HSE06 gives In$_{3}$BN$_{4}$ (P$\bar{4}$3m, No. 215) (at 6 gigapascals) a calculated band gap of 0.91 eV.

HSE06+D3(BJ) predicts that HfVBr6 (P-31m) has a calculated band gap of 2.75 eV.

GW (G0W0@r2SCAN) predicts that Ag$_{3}$PS$_{4}$ (Pmn2$_{1}$, No. 31) (under biaxial strain of +1% in the (100) plane) has a calculated band gap of 2.07 eV. Experimentally, unstrained Ag3PS4 (Pmn21) has an optical gap of 2.43 eV (at room temperature, by diffuse reflectance).

TPSSh predicts that NaTlCdTe$_{2}$ (C2/m, No. 12) has a calculated band gap of 1.65 eV.

optB86b-vdW predicts that NaIn3Sb2Te2 (P-4m2) has a calculated band gap of 0.00 eV.

HSE06 gives Rb$_{2}$NaInBr$_{4}$ (P2/m, No. 10) a calculated band gap of 3.68 eV.

vdW-DF3-opt2 predicts that F (Fmmm) (at 2 GPa) has a calculated band gap of 1.85 eV.

PBEsol predicts that Ti$_{8}$Mo$_{2}$NiPt (I4/mmm, No. 139) (under biaxial strain of +1.5% in the (100) plane) has a calculated band gap of 0.00 eV.

TM gives InCu$_{2}$SiS$_{4}$ (I$\bar{4}$2m, No. 121) (at the lattice parameters of AuCu$_{2}$SiS$_{4}$) a calculated band gap of 0.00 eV.

r2SCAN+rVV10 predicts that Pt5Pb (Cmmm) has a calculated band gap of 0.00 eV.

PBEsol predicts that TaVW$_{2}$ (Imm2, No. 44) (at the lattice parameters of TaNbW$_{2}$) has a calculated band gap of 0.00 eV.

HSE06 gives BaAu$_{2}$O$_{2}$ (I4$_{1}$/amd, No. 141) a calculated band gap of 2.67 eV.

HSE06 predicts that Nb$_{5}$Fe (P4/mmm, No. 123) (+1.6% (001) biaxial strain, out-of-plane dimension fixed) has a calculated band gap of 0.00 eV.

r2SCAN predicts that V$_{2}$WRh (P4/mmm, No. 123) has a calculated band gap of 0.00 eV.

GFN1-xTB (tight binding) gives B$_{3}$N$_{2}$P (I$\bar{4}$m2, No. 119) (uniaxial strain ∥ [100]: +4.5%) a calculated band gap of 3.28 eV.

HSE12 gives MgScTi (P3m1, No. 156) a calculated band gap of 0.00 eV.

HSE12 gives ScTiPtGa (P4mm, No. 99) a calculated band gap of 0.00 eV.

DD-PBE0 predicts that TiSi2O6 (C2) has a calculated band gap of 7.85 eV.

SOGGA gives Cu$_{3}$GeS$_{4}$ (I$\bar{4}$2m, No. 121) (at the lattice parameters of Ag$_{3}$GeS$_{4}$) a calculated band gap of 0.00 eV.

HSE06 gives Sc$_{6}$Cr$_{2}$InS$_{3}$ (C2/m, No. 12) (remark: not the ground state) a calculated band gap of 0.00 eV.

r2SCAN predicts that BiSbO3 (Pna21) (-1.5% uniaxial strain along [100]) has a calculated band gap of 2.89 eV.

LDA predicts that PbSnSe$_{2}$ (R3m, No. 160) has a calculated band gap of 0.19 eV.

PBEsol predicts that In$_{4}$NP$_{2}$As (R3m, No. 160) (at 6 gigapascals) has a calculated band gap of 0.00 eV.

DD-r2SCANH predicts that CsBrF2 (Pnnm) (at 6 GPa) has a calculated band gap of 6.98 eV.